TiMoTaC3 (P3m1), -3% uniaxial strain along [0001], other dimensions held by r²SCAN → average distance from each atom to its closest neighbor 2.164 angstrom, d_min(Mo–first shell) 2.167 angstrom, first-shell Mo bond distance (max.) 2.178 angstrom
C18H10Cl2O2S2 (P-1) by GW (G₀W₀@HSE06) → theoretical Eg (direct) 3.246 eV [measured: optical gap 2.08 eV (295 K, optical spectroscopy)]
In3Se2S (Immm) by MACE-MPA-0 (machine-learned potential) (remark: without LO-TO splitting) → highest optical phonon frequency at Γ 133 cm⁻¹
ordered Zn0.25Hg0.75S (P-43m) by r²SCAN → ρ 6.790 g cm⁻³, average distance from each atom to its closest neighbor 2.431 angstrom, lattice parameter a 5.794 angstrom, mean bond length between the Hg site and its 4 nearest neighbours 2.566 angstrom